formula; space group; system; method; remark; result; measured
alpha-silicon nitride; -; under biaxial strain of -1% in the (0001) plane; HSE06@PBE; -; calculated lowest direct band-gap energy E_dir 6.360 eV; unstrained Si3N4 (P31c): optical gap = 5.6 eV (powder, diffuse reflectance edge)
tantalum disilicide; No. 139; -; PET-OMat-S (machine-learned potential); without LO-TO splitting; highest phonon wavenumber at q = 0 (without LO–TO splitting) 341 1/cm; -
GeSi7; R3m; -; CHGNet 0.3.0 (machine-learned potential); -; volume per atom 21 Å3/atom; -
KGe3P3; No. 26; -; PET-MAD-S 1.6+D3(BJ) (machine-learned potential); -; volume per atom 25 Å3/atom; -
HfZrO4; P21/c; -; PBEsol; -; formation energy per atom -3.5 eV/atom; -
iridium(IV) sulfide; No. 62; -; PBE+D3(BJ); -; bulk elastic modulus 139 GPa; -
Ru5Si3; No. 193; -; PBE; -; volume per atom 13 Å3/atom; -
ordered Ga0.5Al0.5P0.5Sb0.5; No. 160; -; r2SCAN; doubtful: it includes the strain energy of another functional's geometry; formation energy per atom -0.4 eV/atom; -
RuCoSi4; R-3m; at 10 GPa; PBEsol; doubtful: the average over energy may be far from the value at the Fermi level itself, and can even change the other way; average DOS within approximately ±0.2 eV of the Fermi level 0.335 states/eV per atom; -
GaBP2; P-4m2; -; HSEsol; -; calculated lowest direct band-gap energy E_dir 1.434 eV; -
ordered Ge0.75Sn0.25; No. 187; -; PBE; -; "arithmetic mean of the Voigt and Reuss shear moduli 34.22 GPa; VRH Young's modulus 83.78 GPa; C11 98.30 GPa; C12 31.04 GPa; C13 20.36 GPa; C33 115.5 GPa"; -
Li3Mn2La; No. 191; uniaxially strained by -1.2% along [1-100]; PW91; -; net spin moment 0.0 μB/atom; -
HgZnSTe; P3m1; -; PBEsol; -; formation energy per atom -0.3 eV/atom; -
ordered Zr0.5Ti0.5S2; No. 119; -; LDA; -; "calculated density 3.632 g/cm³; mean NN distance 2.408 angstrom; a-axis lattice constant 4.895 angstrom; lattice parameter c 10.20 angstrom; ⟨dNN⟩ (S site, 3-fold coordination) 2.446 angstrom"; -
VAgLi2O4; No. 31; -; PBE+U; -; formation energy per atom -2.1 eV/atom; -
ordered Ta0.5Nb0.5C; No. 164; -; MACE-MPA-0 (machine-learned potential); -; formation energy per atom -0.6 eV/atom; -
ordered Hf0.75Zr0.25S1.5Se0.5; No. 6; -; optB86b-vdW; -; calculated energy band gap 0.6 eV; -
Al3AsSb2; P3m1; +1.5% shear strain between [0001] and [1-100]; PBEsol; -; "mean NN distance 2.561 angstrom; min. As–1NN distance 2.468 angstrom; maximum distance from As to its first-shell neighbors 2.557 angstrom"; -
ordered Na0.5Li0.5AlO2; No. 12; +1.2% shear deformation between [001] and [010]; SevenNet-l3i5+D3(BJ) (machine-learned potential); -; "total energy per atom referenced to zero strain 0.482 meV atom⁻¹; shearing stress 1.461 GPa"; -
defect chalcopyrite zinc aluminum selenide; -; -; LDA; doubtful; hole effective mass mh* harmonically averaged over directions 0.398 m_e; -
wurtzite BeO; P63mc; -; PET-OMAD-S+D3(BJ) (machine-learned potential); -; volume per atom 7 Å3/atom; volume = 6.90 Å³/atom (diffraction)
1T-palladium ditelluride; -; under biaxial strain of -1% in the (0001) plane; PBE; -; "average DOS within approximately ±0.2 eV of the Fermi level 0.503 states/eV per atom; total energy per atom referenced to zero strain 1.723 meV atom⁻¹; average of the two in-plane principal stresses (tension taken as positive) -1.095 GPa"; -
ordered Sc0.25In0.75N; No. 156; -; PET-MAD-S 1.6 (machine-learned potential); -; volume per atom 15 Å3/atom; -
Mo4SSe4Te3; P3m1; +3% biaxial strain in the (0001) plane, other dimensions held; PBEsol; -; calculated energy band gap 0.0 eV; -
AlGaO3; No. 161; under biaxial strain of +0.75% in the (0001) plane; LDA; -; calculated lowest direct band-gap energy E_dir 3.864 eV; AlGaO3 (alloy, R-3c): band gap = 6.45 eV (film, XPS energy-loss onset)
ScGe2SbTe5; P3m1; -; LDA; doubtful; average electron effective mass 0.27 m_e; -
SnZrPb2O6; No. 123; -; PBEsol; without LO-TO splitting; highest phonon wavenumber at q = 0 (without LO–TO splitting) 751 1/cm; -
PdPtS4; -; two-dimensional crystal, +3% equibiaxial in-plane strain; PBE; -; average electron effective mass 0.37 m_e; -
CeBaO2F2; No. 160; under biaxial strain of -0.5% in the (10-10) plane; PBE; -; "lattice parameter c 20.76 angstrom; calculated density 5.699 g/cm³; mean NN distance 2.349 angstrom; min. O–1NN distance 2.056 angstrom; maximum distance from O to its first-shell neighbors 2.928 angstrom; out-of-plane strain ε⊥ for the (10-10) orientation 0.672 %"; -
germanium monoselenide; -; two-dimensional crystal, +1% equibiaxial in-plane strain; LDA; -; lowest zone-center optical phonon frequency (negative if imaginary) 71.59 1/cm; -
cadmium germanium nitride; No. 156; under biaxial strain of +2% in the (0001) plane; PBE; doubtful; "min. Ge–1NN distance 1.793 angstrom; maximum distance from Ge to its first-shell neighbors 1.793 angstrom"; -
Ba2CuTeO6; I4/mmm; +1% biaxial strain in the (110) plane; PBEsol; -; "a-axis lattice constant 5.656 angstrom; lattice parameter c 8.403 angstrom; calculated density 6.941 g/cm³; mean NN distance 2.129 angstrom; min. O–1NN distance 1.929 angstrom; maximum distance from O to its first-shell neighbors 2.080 angstrom"; -